Computed values

- TiCoGe (Pnma): SevenNet-l3i5 (machine-learned potential) G_VRH 51.03 GPa, Hill-averaged Young's modulus 138.8 GPa, ν_VRH 0.360, aggregate compressional wave velocity V_P 5.701 km/s, v_t (polycrystal) 2.667 km/s, Debye temperature from elastic constants 372.3 K
- NiSi (C2/m): PET-OMAD-S (machine-learned potential) G_VRH 82.35 GPa, Hill-averaged Young's modulus 214.6 GPa, ν_VRH 0.303, aggregate compressional wave velocity V_P 6.910 km/s, v_t (polycrystal) 3.675 km/s, Debye temperature from elastic constants 536.8 K; vs lab value: NiSi (Pnma): Young's modulus = 132 GPa (average for polycrystalline thin film), Debye temperature = 497 K (single crystal, calorimetric, T^3 term of the low-temperature specific heat)